Q: What does HSE06@PBE give for an orthorhombic lithium gallium disulfide(010) slab (t_film = 7.9 Å)?
A: The ionization energy is 7.12 eV.

Q: What does PBEsol+D3(BJ) give for B3 aluminum monophosphide?
A: The calculated energy band gap is 1.41 eV.
When it is measured, the band gap is 2.45 eV (300 K, indirect absorption edge).

Q: What does LAK give for Co3PdSi4 (R3) (remark: doubtful: the average over energy may be far from the value at the Fermi level itself, and can even change the other way)?
A: The electronic DOS in a window of about ±0.4 eV centered on the Fermi energy is 0.355 states/eV per atom.

Q: What does r2SCAN meta-GGA give for a TiBi2AlO6(11-20) slab (R-3) (t_film = 8.3 Å)?
A: The surface energy per unit area is 0.78 J/m².

Task: estimate the DFT-LDA result for the (100) surface of MnFe5 (P2/m) (9.6 Å film) (remark: doubtful).
Answer: electronic DOS in a window of about ±0.2 eV centered on the Fermi energy 1.261 states/eV per atom, spin polarization ratio near the Fermi energy 7.98 % and maximum local spin moment 2.496 μ_B

Task: estimate the PET-OMAD-S (machine-learned potential) result for InAlGaAs3 (C222_1).
Answer: E_f -0.30 eV atom⁻¹

Task: estimate the r2SCAN meta-GGA result for Cu2ScInW4O16 (C2) (remark: doubtful: it includes the strain energy of another functional's geometry).
Answer: E_f -2.22 eV atom⁻¹

Task: estimate the DFT-LDA result for neutral Ge on the Ti site (next to 4 Ge, 1 S and 4 Se) in Ti2Ge2SeS (P4mm) (simulation box of 24 atoms).
Answer: average outward displacement of the defect's nearest neighbors 0.053 Å and largest host-atom relaxation distance 0.132 Å